Computed values

When tetragonal Co2Ir9Rh (space group P4/mmm, No. 123) is calculated with r²SCAN + spin-orbit coupling, the magnetocrystalline anisotropy coefficient is 0.50 MJ/m³ and the magnetic anisotropy energy (MAE) is 0.25 meV per magnetic atom.

When an orthorhombic SrZrO3(001)/orthorhombic ScAlN2(010) [wurtzite (10-10)] junction is calculated with r²SCAN+rVV10, the interface dipole potential step ΔV is 0.56 eV.

When tetragonal BaBi2Mn2 (space group I4/mmm, No. 139) is calculated with r²SCAN, the AFM–PM transition temperature T_N is 298 K, the mean-field ordering temperature is 665 K, the energy span of the magnon dispersion is 74 meV and the lowest spin-wave speed c_min is 20 km/s. Experimentally, it has a Néel temperature of 387.2 K (by neutron diffraction, on a single crystal) and a highest magnon energy of 55 meV (at 4 K, by inelastic neutron scattering, on coaligned single crystals).

We ran HSE06 + spin-orbit coupling on holes in monoclinic F10SrZr2 (space group C2/c, No. 15) (remark: The holes are so heavy that they may hop rather than move in bands, which the calculation assumes) and found that its peak relaxation-time-normalized power factor at 300 K is 5.5 ×10¹⁰ W/(m K² s), its peak relaxation-time-normalized power factor at 600 K is 5.4 ×10¹⁰ W/(m K² s) and its peak relaxation-time-normalized power factor at 900 K is 4.6 ×10¹⁰ W/(m K² s).